Computed values

compound & symmetry & case & theory & remark & result & lab value \\
\hline
ScTaP$_{2}$ & P6$_{3}$/mmc & - & PET-MAD-S 1.6 (machine-learned potential) & - & K$_{0}$ 136 GPa & - \\
ordered Ga$_{0.5}$Al$_{0.5}$P & P$\bar{4}$m2 & ε$_{biax}$ = -0.5% in the (001) plane & GFN1-xTB (tight binding) & - & E$_{strain}$ 0.357 meV/atom; direction-averaged in-plane stress σ$_{ip}$ (positive for tension) -0.514 GPa & - \\
ordered Ga$_{0.5}$Sc$_{0.5}$N & P$\bar{3}$m1 & - & optB86b-vdW & - & theoretical E$_{gap}$ 0.53 eV & - \\
CSiO$_{4}$ & P$\bar{3}$m1 & - & DFT-r2SCAN & - & theoretical smallest valence-to-conduction band gap at the same k-point 2.293 eV & - \\
chalcopyrite CuInSe$_{2}$ & I$\bar{4}$2d & at a pressure of 3 GPa & DFT-PBEsol & - & lattice parameter a 5.683 angstrom; unit-cell edge length c 11.45 angstrom; theoretical density 6.040 g/cm^3; average nearest-neighbor distance 2.416 angstrom; minimum first-shell distance around Cu 2.359 angstrom; largest Cu–ligand distance in the first coordination shell 2.359 angstrom & CuInSe2 (chalcopyrite, I-42d) at ambient pressure: a = 5.8, c = 11.5 Å; CuInSe2 (tetragonal, I-42d) at ambient pressure: density 5.78 g/cm³ \\
SiO$_{2}$ & Ima2 & -0.75% strain applied along the [100] axis & PET-MAD-S 1.6 (machine-learned potential) & - & E$_{strain}$ 0.063 meV/atom; uniaxial stress (+ tensile, − compressive) -0.131 GPa & - \\
SnPb$_{3}$Br$_{8}$ & P$\bar{6}$m2 & - & rev-vdW-DF2 & - & electron effective mass m* 0.91 m_e & - \\
FeAs & P6$_{3}$/mmc & - & WC & not the ground state & magnetic moment 0.41 μB/atom & - \\
3R-CaSi$_{2}$ & - & ε$_{biax}$ = -1.2% in the (0001) plane & DFT-PBEsol & - & cell volume per atom 21.5 Å3/atom & unstrained CaSi2 (P-3m1): volume 22.25 Å³/atom (diffraction) \\
CoAg & P$\bar{6}$m2 & - & WC & doubtful: it includes the strain energy of another functional's geometry & formation enthalpy 0.50 eV atom⁻¹ & - \\
Ba$_{2}$Hf$_{2}$N$_{3}$F$_{3}$ & P4mm & - & DFT-PBE & - & formation enthalpy -2.18 eV atom⁻¹ & - \\
Ga$_{2}$SiO$_{5}$ & Pnma & - & DFT-PBE & - & cell volume per atom 11.7 Å3/atom & - \\